Relaxed structures from a DFT study of Au on Mo's site in MoO3 (Pnma)

They can include metastable forms and reference structures, such as a clean host or a free molecule. Learned potentials proposed many of the starting structures, and made any amorphous part.

A periodic cell (AuMo31O96, charge -4, atomic moments summing to 0.9 μB), relaxed in r2SCAN+rVV10 with forces of up to 0.25 eV/Å left:
128
Lattice="0 7.3568 -7.8071 0 -7.3568 -7.8071 -13.7642 0 0" pbc="T T T"
Mo -5.423 0.927 -13.968
O -3.764 0.921 -13.823
O -1.211 -0.965 -13.703
O -5.948 -0.913 -13.692
O -7.737 0.914 -13.738
O -9.973 -0.822 -13.573
Mo -8.303 -0.928 -13.422
O -12.618 0.924 -13.336
Mo -1.456 -0.934 -11.989
Mo -1.469 2.748 -11.991
O -3.127 -0.955 -11.852
O -3.141 2.771 -11.867
O -5.612 -2.722 -11.792
O -5.631 0.915 -11.811
O -0.943 -2.782 -11.658
O -8.085 -0.884 -11.696
O -1.025 0.905 -11.689
O -8.164 2.698 -11.692
O -10.666 -2.7 -11.642
O -12.918 -0.971 -11.616
O -12.969 2.775 -11.608
Mo -12.301 0.911 -11.51
O -10.629 0.923 -11.496
Mo -12.323 -2.769 -11.414
Mo -5.404 -2.726 -10.061
Mo -5.415 0.942 -10.075
Mo -5.491 4.642 -10.055
O -3.749 -2.74 -9.866
O -3.759 0.935 -9.885
O -3.832 4.515 -9.868
O -1.192 -4.634 -9.84
O -7.695 -2.685 -9.791
O -1.283 -0.918 -9.83
O -7.754 0.931 -9.76
O -5.934 2.725 -9.755
O -1.313 2.743 -9.822
O -5.931 -4.533 -9.745
O -9.921 -4.397 -9.701
O -12.496 -2.796 -9.681
O -5.93 -0.893 -9.744
O -12.634 0.911 -9.701
O -7.669 4.522 -9.748
O -12.476 4.61 -9.697
O -9.94 -0.944 -9.635
O -9.926 2.889 -9.615
Mo -8.273 -4.507 -9.479
Mo -8.289 -0.866 -9.427
Mo -8.269 2.85 -9.427
Mo -1.346 -4.629 -8.103
Mo -1.454 -0.925 -8.1
Mo -1.448 2.754 -8.091
Mo -1.358 6.456 -8.102
O -5.665 -6.397 -7.883
O -3.011 -4.5 -7.884
O -5.654 -2.719 -7.856
O -3.119 -0.929 -7.903
O -5.644 0.902 -7.862
O -3.108 2.753 -7.853
O -5.642 4.587 -7.869
O -3.027 6.354 -7.933
O -1.07 -6.448 -7.76
O -12.929 -4.517 -7.779
O -0.934 -2.724 -7.81
O -12.898 -0.927 -7.831
O -10.654 0.917 -7.774
O -0.963 0.914 -7.777
O -12.908 2.751 -7.837
O -0.914 4.566 -7.808
O -8.138 6.315 -7.766
O -12.862 6.353 -7.761
O -8.069 -4.49 -7.73
O -8.096 -0.904 -7.703
O -8.066 2.73 -7.667
O -10.685 -2.819 -7.588
Mo -12.321 0.899 -7.625
Mo -12.368 -2.825 -7.479
Mo -12.351 4.602 -7.461
O -10.676 4.561 -7.524
Au -11.53 -6.597 -7.162
Mo -5.415 4.591 -6.151
Mo -5.451 -2.745 -6.127
Mo -5.44 0.911 -6.136
O -3.785 0.866 -5.956
O -3.759 4.602 -5.987
O -9.994 -4.857 -5.862
O -1.21 -4.578 -5.891
O -3.799 -2.719 -5.944
O -1.268 -0.935 -5.906
O -12.518 0.917 -5.868
O -1.217 2.764 -5.908
O -5.975 -4.586 -5.849
O -7.854 -2.748 -5.772
O -6.011 -0.92 -5.8
O -7.773 0.908 -5.792
O -5.926 2.757 -5.846
O -7.778 4.596 -5.848
O -12.667 -2.741 -5.746
O -9.993 -0.877 -5.721
O -9.998 2.707 -5.674
O -12.636 4.551 -5.727
Mo -8.343 -4.636 -5.607
Mo -8.339 2.748 -5.58
Mo -8.356 -0.916 -5.434
Mo -1.44 -0.925 -4.178
Mo -1.435 2.749 -4.185
O -10.72 -2.93 -3.963
O -5.697 -2.752 -3.981
O -3.101 -0.909 -3.958
O -5.64 0.952 -3.975
O -3.102 2.75 -4.029
O -0.959 -2.757 -3.855
O -12.879 -0.936 -3.939
O -0.924 0.913 -3.921
O -12.847 2.743 -3.92
O -8.052 2.832 -3.86
O -8.256 -0.841 -3.701
O -10.597 0.829 -3.69
Mo -12.355 -2.794 -3.633
Mo -12.291 0.894 -3.635
Mo -5.434 0.942 -2.244
O -1.158 -0.902 -2.025
O -12.589 0.899 -1.977
O -3.778 1.026 -2.048
O -7.735 1.069 -2.007
O -10.077 -1.658 -1.936
O -5.799 -0.88 -1.948
Mo -8.924 -0.538 -1.47
O -10.044 0.627 -0.747

A periodic cell (AuMo31O96, charge -5), relaxed in r2SCAN+rVV10 with forces of up to 0.23 eV/Å left:
128
Lattice="0 7.3568 -7.8071 0 -7.3568 -7.8071 -13.7642 0 0" pbc="T T T"
Mo -5.405 0.933 -13.964
O -3.746 0.935 -13.819
O -1.225 -0.97 -13.716
O -5.906 -0.905 -13.67
O -7.735 0.937 -13.708
O -9.97 -0.851 -13.519
Mo -8.304 -0.915 -13.417
O -12.445 0.946 -13.338
Mo -1.467 -0.933 -12.005
Mo -1.477 2.741 -12.006
O -3.141 -0.94 -11.872
O -3.152 2.758 -11.878
O -5.592 -2.726 -11.788
O -5.626 0.942 -11.808
O -0.972 -2.783 -11.669
O -10.686 -2.718 -11.661
O -8.048 -0.881 -11.681
O -1.018 0.901 -11.73
O -12.927 -0.962 -11.633
O -8.054 2.735 -11.644
O -12.98 2.773 -11.619
Mo -12.346 -2.77 -11.45
Mo -12.277 0.91 -11.54
O -10.607 0.932 -11.407
Mo -5.381 -2.718 -10.057
Mo -5.406 0.951 -10.074
Mo -5.458 4.646 -10.048
O -1.23 -4.642 -9.86
O -3.725 -2.719 -9.869
O -3.749 0.925 -9.899
O -3.799 4.519 -9.861
O -7.665 -2.694 -9.78
O -5.916 -0.884 -9.753
O -1.314 -0.907 -9.85
O -7.744 0.943 -9.751
O -1.346 2.705 -9.843
O -5.893 -4.521 -9.722
O -9.884 -4.389 -9.732
O -12.532 -2.801 -9.717
O -12.669 0.912 -9.69
O -5.906 2.737 -9.733
O -12.513 4.596 -9.713
O -7.636 4.556 -9.72
O -9.917 -0.967 -9.628
O -9.898 2.929 -9.621
Mo -8.245 -4.518 -9.463
Mo -8.266 -0.867 -9.441
Mo -8.244 2.872 -9.427
Mo -1.367 -4.639 -8.122
Mo -1.49 -0.928 -8.119
Mo -1.507 2.727 -8.113
Mo -1.38 6.445 -8.122
O -5.647 -6.405 -7.877
O -3.034 -4.494 -7.879
O -5.622 -2.69 -7.855
O -12.936 -0.94 -7.85
O -3.157 -0.918 -7.916
O -5.622 0.902 -7.864
O -3.171 2.697 -7.885
O -5.613 4.61 -7.863
O -3.054 6.348 -7.905
O -1.104 -6.454 -7.78
O -13.01 -4.5 -7.815
O -0.986 -2.718 -7.827
O -10.671 0.932 -7.8
O -0.999 0.897 -7.772
O -12.97 2.746 -7.842
O -1.031 4.521 -7.822
O -13.019 6.275 -7.804
O -8.076 -4.483 -7.71
O -8.059 -0.9 -7.714
Mo -12.344 0.902 -7.681
O -8.05 2.739 -7.667
O -8.108 6.337 -7.713
O -10.732 -2.84 -7.628
Mo -12.416 -2.824 -7.501
Mo -12.431 4.604 -7.47
O -10.75 4.597 -7.528
Au -11.351 -6.472 -7.208
Mo -5.422 -2.731 -6.127
Mo -5.417 0.925 -6.138
Mo -5.391 4.604 -6.145
O -3.762 0.886 -5.952
O -3.736 4.583 -5.977
O -5.933 -4.571 -5.861
O -1.225 -4.584 -5.906
O -3.77 -2.709 -5.939
O -1.307 -0.95 -5.919
O -12.555 0.902 -5.909
O -5.911 2.767 -5.853
O -1.278 2.75 -5.919
O -12.691 -2.756 -5.763
O -7.78 -2.718 -5.766
O -9.957 -0.882 -5.75
O -5.971 -0.901 -5.785
O -7.743 0.918 -5.798
O -7.752 4.599 -5.837
O -9.953 -4.665 -5.718
O -9.974 2.727 -5.674
O -12.707 4.551 -5.723
Mo -8.294 -4.598 -5.559
Mo -8.315 2.768 -5.576
Mo -8.324 -0.896 -5.442
Mo -1.477 -0.93 -4.194
Mo -1.468 2.749 -4.197
O -5.663 -2.753 -3.973
O -12.932 -0.942 -3.961
O -3.14 -0.911 -3.975
O -5.609 0.977 -3.974
O -3.134 2.759 -4.021
O -10.743 -2.856 -3.949
O -0.991 -2.764 -3.866
O -0.967 0.907 -3.94
O -12.884 2.736 -3.946
O -8.019 2.826 -3.856
O -10.629 0.828 -3.76
O -8.243 -0.827 -3.704
Mo -12.321 0.889 -3.682
Mo -12.385 -2.79 -3.645
Mo -5.413 0.952 -2.244
O -5.766 -0.874 -1.958
O -1.221 -0.912 -2.049
O -12.599 0.887 -2.019
O -3.757 1.035 -2.033
O -7.659 1.072 -2.005
O -10.054 -1.651 -1.904
Mo -8.86 -0.562 -1.471
O -9.938 0.662 -0.819

A periodic cell (AuMo31O96, charge -4, atomic moments summing to 1 μB), relaxed in r2SCAN+rVV10 with forces of up to 0.56 eV/Å left:
128
Lattice="0 7.3568 -7.8071 0 -7.3568 -7.8071 -13.7642 0 0" pbc="T T T"
Mo -5.422 0.928 -13.965
O -3.76 0.928 -13.824
O -5.939 -0.916 -13.658
O -1.254 -0.938 -13.723
O -7.744 0.928 -13.701
O -9.971 -0.814 -13.585
Mo -8.319 -0.898 -13.381
O -12.387 0.913 -13.352
Mo -1.479 -0.914 -12.001
Mo -1.471 2.758 -12
O -3.145 -0.933 -11.863
O -5.681 -2.766 -11.803
O -5.636 0.929 -11.808
O -3.135 2.78 -11.835
O -0.97 -2.77 -11.687
O -10.723 -2.636 -11.719
O -8.107 -0.886 -11.659
O -1.019 0.923 -11.726
O -12.953 -0.948 -11.643
O -8.049 2.719 -11.635
O -12.911 2.793 -11.65
Mo -12.242 0.91 -11.539
Mo -12.359 -2.736 -11.428
O -10.575 0.874 -11.416
Mo -5.496 -2.796 -10.069
Mo -5.413 0.902 -10.075
Mo -5.41 4.579 -10.051
O -3.835 -2.657 -9.871
O -3.753 0.91 -9.908
O -3.751 4.583 -9.87
O -1.245 -4.584 -9.819
O -10.013 -4.124 -9.805
O -5.923 -0.88 -9.759
O -1.33 -0.91 -9.837
O -1.297 2.748 -9.841
O -7.719 4.547 -9.805
O -5.779 -4.628 -9.747
O -12.508 -2.77 -9.689
O -7.641 -2.694 -9.744
O -12.642 0.919 -9.722
O -7.769 0.896 -9.744
O -5.926 2.744 -9.742
O -12.546 4.615 -9.689
O -9.924 -1.111 -9.602
O -9.956 2.782 -9.627
Mo -8.299 2.694 -9.472
Mo -8.265 -1.043 -9.424
Mo -8.905 -5.118 -9.01
O -9.953 -6.202 -8.195
Mo -1.501 -4.59 -8.096
Mo -1.505 -0.907 -8.106
Mo -1.501 2.742 -8.113
Mo -1.499 6.426 -8.09
O -5.675 -6.451 -7.879
O -3.167 -4.475 -7.947
O -5.634 -2.739 -7.858
O -12.941 -0.924 -7.851
O -3.163 -0.868 -7.885
O -5.621 0.925 -7.876
O -3.165 2.721 -7.927
O -12.931 2.753 -7.851
O -5.643 4.586 -7.87
O -3.16 6.297 -7.893
O -1.257 -6.438 -7.809
O -13.021 -4.453 -7.767
O -1.028 -2.709 -7.783
O -10.672 0.893 -7.782
O -0.978 0.92 -7.789
O -1.02 4.541 -7.784
O -13.042 6.291 -7.783
O -8.065 6.365 -7.752
O -8.055 -0.938 -7.664
O -8.065 2.765 -7.748
Au -12.291 -6.457 -7.568
O -8.062 -4.379 -7.614
O -10.718 -2.818 -7.562
Mo -12.337 0.911 -7.649
O -10.725 4.646 -7.617
Mo -12.39 -2.76 -7.467
Mo -12.397 4.592 -7.481
Mo -5.415 -2.745 -6.144
Mo -5.432 0.927 -6.148
Mo -5.436 4.594 -6.14
O -3.756 -2.745 -5.969
O -3.781 4.555 -5.954
O -5.927 -4.594 -5.852
O -1.271 -4.58 -5.919
O -1.254 -0.893 -5.907
O -12.549 0.915 -5.886
O -7.756 0.918 -5.867
O -3.776 0.955 -5.948
O -1.29 2.733 -5.905
O -5.921 -0.91 -5.834
O -5.966 2.762 -5.848
O -7.79 4.619 -5.849
O -9.968 -4.661 -5.682
O -12.649 -2.678 -5.724
O -7.749 -2.739 -5.742
O -9.986 -0.902 -5.706
O -9.997 2.739 -5.738
O -12.662 4.525 -5.746
Mo -8.308 -4.586 -5.567
Mo -8.326 -0.9 -5.577
Mo -8.334 2.766 -5.541
Mo -1.465 -0.914 -4.186
Mo -1.47 2.754 -4.178
O -5.611 -2.774 -3.97
O -3.129 -0.913 -4.027
O -5.646 0.908 -3.977
O -3.129 2.742 -3.973
O -0.959 -2.746 -3.882
O -12.891 -0.894 -3.885
O -0.941 0.919 -3.865
O -12.898 2.74 -3.898
O -8.111 2.721 -3.862
O -10.687 -2.798 -3.811
O -8.072 -0.908 -3.841
O -10.649 0.931 -3.808
Mo -12.346 -2.771 -3.615
Mo -12.316 0.925 -3.633
Mo -5.436 0.913 -2.249
O -3.779 0.816 -2.054
O -1.283 -0.939 -2.012
O -7.767 0.835 -1.989
O -9.945 -1.086 -1.882
O -5.953 -0.957 -1.942
O -12.463 0.922 -1.901
Mo -8.29 -1.01 -1.679

A periodic cell (AuMo31O96, charge -3), relaxed in r2SCAN+rVV10 with forces of up to 0.51 eV/Å left:
128
Lattice="0 7.3568 -7.8071 0 -7.3568 -7.8071 -13.7642 0 0" pbc="T T T"
Mo -5.435 0.926 -13.969
O -3.77 0.924 -13.831
O -5.95 -0.917 -13.66
O -1.264 -0.942 -13.737
O -7.756 0.927 -13.705
O -9.977 -0.838 -13.596
O -12.453 0.917 -13.472
Mo -8.323 -0.901 -13.382
Mo -1.478 -0.917 -12.007
Mo -1.473 2.763 -12.008
O -3.137 -0.933 -11.854
O -5.697 -2.767 -11.804
O -5.636 0.93 -11.809
O -3.13 2.779 -11.835
O -0.954 -2.77 -11.693
O -10.709 -2.635 -11.69
O -12.935 -0.958 -11.693
O -8.122 -0.881 -11.66
O -1.007 0.925 -11.741
O -12.894 2.805 -11.694
Mo -12.265 0.912 -11.582
O -8.056 2.716 -11.639
O -10.601 0.878 -11.519
Mo -12.342 -2.734 -11.41
Mo -5.512 -2.795 -10.072
Mo -5.421 0.901 -10.076
Mo -5.421 4.574 -10.057
O -3.849 -2.647 -9.882
O -3.758 0.911 -9.9
O -3.759 4.571 -9.884
O -1.248 -4.578 -9.803
O -10.064 -4.181 -9.787
O -5.936 -0.879 -9.761
O -1.291 -0.917 -9.839
O -12.611 0.921 -9.809
O -1.265 2.759 -9.844
O -7.728 4.54 -9.808
O -5.784 -4.629 -9.748
O -12.504 -2.762 -9.669
O -7.662 -2.69 -9.747
O -7.77 0.896 -9.745
O -5.936 2.741 -9.742
O -12.534 4.623 -9.675
O -9.939 -1.082 -9.604
O -9.967 2.758 -9.642
Mo -8.307 2.689 -9.472
Mo -8.275 -1.039 -9.423
Mo -8.929 -5.149 -8.988
O -9.951 -6.233 -8.149
Mo -1.554 -4.572 -8.086
Mo -1.469 -0.913 -8.108
Mo -1.464 2.755 -8.115
Mo -1.546 6.416 -8.079
O -3.21 -4.421 -7.975
O -5.683 -6.454 -7.882
O -5.645 -2.735 -7.86
O -12.892 -0.912 -7.854
O -3.122 -0.889 -7.892
O -5.625 0.924 -7.875
O -3.122 2.744 -7.926
O -12.885 2.751 -7.862
O -5.648 4.582 -7.87
O -3.197 6.247 -7.923
O -1.356 -6.435 -7.807
O -0.965 -2.727 -7.786
O -10.675 0.901 -7.769
O -0.933 0.923 -7.809
O -0.953 4.564 -7.786
O -8.061 6.353 -7.75
O -12.928 -4.505 -7.727
O -8.069 -0.936 -7.663
O -8.087 2.763 -7.748
O -12.946 6.348 -7.735
Au -12.478 -6.44 -7.611
O -8.08 -4.371 -7.62
Mo -12.331 0.918 -7.59
O -10.674 4.609 -7.608
O -10.67 -2.779 -7.548
Mo -12.332 -2.749 -7.469
Mo -12.336 4.588 -7.481
Mo -5.429 -2.744 -6.147
Mo -5.435 0.927 -6.149
Mo -5.448 4.592 -6.141
O -3.768 -2.741 -5.969
O -3.776 0.952 -5.955
O -5.937 -4.595 -5.86
O -1.277 -4.573 -5.934
O -1.227 -0.885 -5.907
O -7.759 0.919 -5.864
O -1.257 2.731 -5.904
O -3.79 4.558 -5.95
O -5.93 -0.909 -5.833
O -12.523 0.922 -5.839
O -5.973 2.76 -5.848
O -12.608 4.497 -5.757
O -7.796 4.613 -5.842
O -9.976 -4.64 -5.684
O -7.756 -2.735 -5.743
O -12.612 -2.649 -5.74
O -9.993 -0.881 -5.695
O -10.006 2.721 -5.716
Mo -8.314 -4.584 -5.569
Mo -8.329 -0.896 -5.571
Mo -8.338 2.763 -5.528
Mo -1.463 -0.912 -4.185
Mo -1.466 2.756 -4.178
O -5.623 -2.78 -3.975
O -3.123 -0.913 -4.039
O -5.651 0.909 -3.978
O -3.123 2.746 -3.989
O -0.948 -2.743 -3.889
O -12.88 -0.884 -3.86
O -0.93 0.922 -3.853
O -12.88 2.735 -3.866
O -8.115 2.718 -3.851
O -10.682 -2.791 -3.804
O -8.08 -0.907 -3.838
O -10.671 0.923 -3.722
Mo -12.336 -2.768 -3.603
Mo -12.332 0.928 -3.579
Mo -5.445 0.912 -2.251
O -3.785 0.813 -2.057
O -1.278 -0.94 -1.997
O -7.777 0.83 -1.981
O -9.95 -1.096 -1.868
O -5.96 -0.961 -1.947
O -12.54 0.921 -1.827
Mo -8.291 -1.019 -1.674

A periodic cell (AuMo31O96, charge -3, atomic moments summing to 1.9 μB), relaxed in r2SCAN+rVV10 with forces of up to 0.39 eV/Å left:
128
Lattice="0 7.3568 -7.8071 0 -7.3568 -7.8071 -13.7642 0 0" pbc="T T T"
Mo -5.438 0.923 -13.973
O -3.775 0.926 -13.837
O -5.963 -0.916 -13.662
O -1.237 -0.938 -13.728
O -7.766 0.931 -13.722
O -9.984 -0.813 -13.609
Mo -8.33 -0.901 -13.39
O -12.477 0.899 -13.443
Mo -1.471 -0.919 -12.007
Mo -1.467 2.769 -12.007
O -3.135 -0.916 -11.867
O -5.7 -2.768 -11.805
O -5.644 0.932 -11.812
O -3.128 2.765 -11.845
O -0.955 -2.763 -11.689
O -10.707 -2.615 -11.704
O -12.947 -0.933 -11.663
O -8.131 -0.872 -11.669
O -0.964 0.927 -11.741
O -12.905 2.782 -11.674
O -8.077 2.708 -11.64
Mo -12.314 0.916 -11.463
O -10.647 0.891 -11.532
Mo -12.341 -2.733 -11.421
Mo -5.51 -2.798 -10.072
Mo -5.424 0.9 -10.079
Mo -5.421 4.574 -10.056
O -3.849 -2.66 -9.881
O -3.764 0.907 -9.903
O -3.762 4.584 -9.88
O -1.214 -4.58 -9.823
O -10.07 -4.147 -9.817
O -7.677 -2.689 -9.756
O -5.943 -0.883 -9.764
O -1.307 -0.896 -9.838
O -1.281 2.742 -9.842
O -7.74 4.528 -9.808
O -5.792 -4.631 -9.749
O -12.499 -2.728 -9.685
O -12.607 0.92 -9.718
O -7.765 0.896 -9.744
O -5.939 2.741 -9.742
O -12.537 4.581 -9.686
O -9.943 -1.055 -9.614
O -9.972 2.729 -9.636
Mo -8.313 2.68 -9.459
Mo -8.279 -1.036 -9.425
Mo -8.965 -5.146 -9.031
O -10.048 -6.228 -8.188
Mo -1.465 -4.591 -8.1
Mo -1.49 -0.906 -8.106
Mo -1.483 2.751 -8.112
Mo -1.458 6.438 -8.094
O -3.13 -4.49 -7.958
O -5.694 -6.459 -7.887
O -5.65 -2.742 -7.865
O -3.145 -0.881 -7.89
O -5.631 0.921 -7.874
O -3.143 2.741 -7.923
O -5.651 4.586 -7.873
O -3.117 6.316 -7.909
O -1.166 -6.432 -7.802
O -12.964 -4.452 -7.776
O -0.986 -2.707 -7.79
O -12.92 -0.896 -7.827
O -0.952 0.924 -7.784
O -12.913 2.734 -7.829
O -0.972 4.549 -7.791
O -12.972 6.302 -7.79
O -8.08 6.361 -7.763
O -8.127 -4.391 -7.671
O -8.075 -0.937 -7.664
O -10.691 0.903 -7.726
O -8.096 2.757 -7.737
O -10.696 -2.79 -7.569
O -10.7 4.613 -7.628
Au -12.12 -6.441 -7.544
Mo -12.365 -2.747 -7.462
Mo -12.349 0.919 -7.533
Mo -12.369 4.592 -7.476
Mo -5.43 -2.747 -6.15
Mo -5.441 0.926 -6.148
Mo -5.449 4.593 -6.143
O -3.77 -2.753 -5.976
O -3.785 0.951 -5.952
O -3.793 4.568 -5.954
O -5.958 -4.598 -5.87
O -1.253 -4.571 -5.924
O -1.236 -0.888 -5.905
O -7.773 0.917 -5.855
O -1.267 2.737 -5.903
O -7.77 -2.751 -5.767
O -5.937 -0.915 -5.836
O -12.535 0.92 -5.79
O -5.98 2.761 -5.849
O -7.807 4.616 -5.845
O -9.978 -4.665 -5.702
O -12.627 -2.675 -5.722
O -10 -0.896 -5.696
O -10.011 2.736 -5.713
O -12.63 4.529 -5.743
Mo -8.315 -4.589 -5.563
Mo -8.338 -0.901 -5.58
Mo -8.346 2.765 -5.521
Mo -1.456 -0.908 -4.183
Mo -1.459 2.754 -4.176
O -5.629 -2.787 -3.976
O -3.117 -0.909 -4.027
O -5.662 0.906 -3.977
O -3.117 2.743 -3.978
O -0.949 -2.747 -3.883
O -12.865 -0.895 -3.858
O -0.921 0.923 -3.86
O -12.865 2.748 -3.872
O -10.676 -2.806 -3.804
O -8.081 -0.929 -3.846
O -8.127 2.724 -3.841
O -10.63 0.928 -3.749
Mo -12.333 -2.765 -3.609
Mo -12.297 0.93 -3.59
Mo -5.446 0.91 -2.25
O -3.788 0.813 -2.062
O -5.975 -0.962 -1.951
O -1.244 -0.931 -2.016
O -7.813 0.832 -1.989
O -9.962 -1.096 -1.881
O -12.47 0.933 -1.862
Mo -8.303 -1.032 -1.689

A periodic cell (AuMo31O96, charge -2, atomic moments summing to 0.8 μB), relaxed in r2SCAN+rVV10 with forces of up to 0.24 eV/Å left:
128
Lattice="0 7.3568 -7.8071 0 -7.3568 -7.8071 -13.7642 0 0" pbc="T T T"
Mo -5.443 0.926 -13.982
O -3.776 0.928 -13.848
O -5.96 -0.915 -13.665
O -1.239 -0.938 -13.745
O -7.763 0.93 -13.739
O -9.99 -0.818 -13.62
O -12.45 0.907 -13.617
Mo -8.334 -0.895 -13.397
Mo -1.468 -0.927 -12.015
Mo -1.465 2.774 -12.015
O -3.124 -0.905 -11.867
O -5.711 -2.763 -11.809
O -5.635 0.936 -11.818
O -0.908 0.926 -11.768
O -3.118 2.749 -11.846
O -0.943 -2.757 -11.691
O -10.697 -2.605 -11.683
O -12.924 -0.908 -11.701
O -8.143 -0.85 -11.677
O -8.087 2.698 -11.658
O -12.888 2.753 -11.705
O -10.722 0.887 -11.606
Mo -12.325 -2.731 -11.409
Mo -12.372 0.915 -11.377
Mo -5.522 -2.794 -10.078
Mo -5.424 0.905 -10.085
Mo -5.427 4.571 -10.069
O -3.856 -2.649 -9.9
O -3.761 0.911 -9.902
O -3.763 4.567 -9.903
O -5.807 -4.627 -9.75
O -1.227 -4.564 -9.809
O -10.079 -4.191 -9.807
O -7.685 -2.662 -9.766
O -5.943 -0.875 -9.766
O -1.268 -0.883 -9.84
O -1.244 2.727 -9.843
O -7.742 4.526 -9.823
O -12.502 -2.703 -9.675
O -12.552 0.917 -9.66
O -7.759 0.907 -9.747
O -5.941 2.74 -9.743
O -12.53 4.557 -9.68
O -9.954 -1.023 -9.615
O -9.983 2.706 -9.641
Mo -8.318 2.684 -9.463
Mo -8.284 -1.017 -9.424
Mo -8.958 -5.172 -9.003
O -9.983 -6.253 -8.151
Mo -1.546 -4.573 -8.093
Mo -1.466 -0.909 -8.104
Mo -1.461 2.753 -8.11
Mo -1.538 6.419 -8.087
O -3.2 -4.445 -7.995
O -5.695 -6.463 -7.895
O -5.652 -2.728 -7.871
O -3.117 -0.889 -7.9
O -5.632 0.925 -7.874
O -3.116 2.748 -7.93
O -5.65 4.581 -7.876
O -3.188 6.276 -7.937
O -1.304 -6.433 -7.814
O -12.897 -4.498 -7.774
O -0.96 -2.722 -7.788
O -12.883 -0.893 -7.793
O -0.919 0.924 -7.776
O -12.876 2.73 -7.796
O -0.948 4.562 -7.79
O -12.916 6.341 -7.787
O -8.064 6.332 -7.762
Au -12.416 -6.443 -7.701
O -8.095 -4.373 -7.665
O -8.084 -0.929 -7.662
O -10.683 0.907 -7.662
O -8.11 2.764 -7.743
O -10.666 -2.752 -7.552
O -10.669 4.581 -7.605
Mo -12.326 -2.748 -7.458
Mo -12.332 0.917 -7.457
Mo -12.329 4.587 -7.47
Mo -5.438 -2.745 -6.157
Mo -5.441 0.927 -6.151
Mo -5.454 4.595 -6.147
O -3.775 -2.754 -5.974
O -3.78 0.952 -5.959
O -3.795 4.57 -5.953
O -5.952 -4.597 -5.879
O -1.257 -4.574 -5.942
O -1.22 -0.887 -5.896
O -1.248 2.738 -5.893
O -7.772 -2.743 -5.762
O -5.934 -0.912 -5.836
O -7.77 0.922 -5.848
O -5.981 2.763 -5.848
O -7.808 4.616 -5.834
O -9.988 -4.655 -5.72
O -12.605 -2.686 -5.726
O -10.004 -0.885 -5.677
O -12.525 0.916 -5.714
O -10.007 2.726 -5.672
O -12.602 4.536 -5.745
Mo -8.322 -4.587 -5.583
Mo -8.336 -0.897 -5.574
Mo -8.335 2.768 -5.502
Mo -1.466 -0.907 -4.175
Mo -1.467 2.754 -4.168
O -5.637 -2.793 -3.986
O -3.123 -0.912 -4.04
O -5.657 0.909 -3.979
O -3.121 2.752 -3.989
O -0.94 -2.755 -3.886
O -12.841 2.749 -3.851
O -10.673 -2.817 -3.797
O -12.845 -0.9 -3.837
O -8.079 -0.926 -3.843
O -0.927 0.923 -3.841
O -8.106 2.73 -3.826
O -10.638 0.917 -3.687
Mo -12.323 -2.771 -3.603
Mo -12.298 0.927 -3.598
Mo -5.452 0.914 -2.252
O -3.79 0.826 -2.061
O -5.966 -0.965 -1.959
O -1.262 -0.948 -2.003
O -7.803 0.819 -1.993
O -9.966 -1.115 -1.871
O -12.543 0.925 -1.845
Mo -8.304 -1.033 -1.683
